Simulation summary

NbNO (I41md), +2% uniaxial strain along [110] by PBE → volume 13.4 Å³/atom [experiment: unstrained NbNO (P21/c): volume = 10.65 Å³/atom (diffraction)]
glaserite-type K1.5Na0.5SeO4, +3% axial strain in the [1-100] direction by r2SCAN → volume 16.1 Å³/atom [experiment: unstrained K1.5Na0.5SeO4 (P-3m1): volume = 16.29 Å³/atom (diffraction)]
Bi2NaSb2Sc (Pm) by PBE → volume 28.2 Å³/atom
B2 RuZr by LDA → volume 16.6 Å³/atom [experiment: volume = 17.21 Å³/atom (diffraction)]
Cl2F2Ti (Cmmm), -1% isotropic strain within the (010) plane by rev-vdW-DF2 → volume 22.3 Å³/atom
GeNiPdSi (Pmm2) by optB86b-vdW → volume 13.9 Å³/atom
O5TiW (Pmn21), +0.5% isotropic strain within the (010) plane by PBE → volume 13.5 Å³/atom
HfO4Si (Cmmm) by PBEsol → volume 10.1 Å³/atom [experiment: HfO4Si (I41/amd): volume = 10.73 Å³/atom (diffraction)]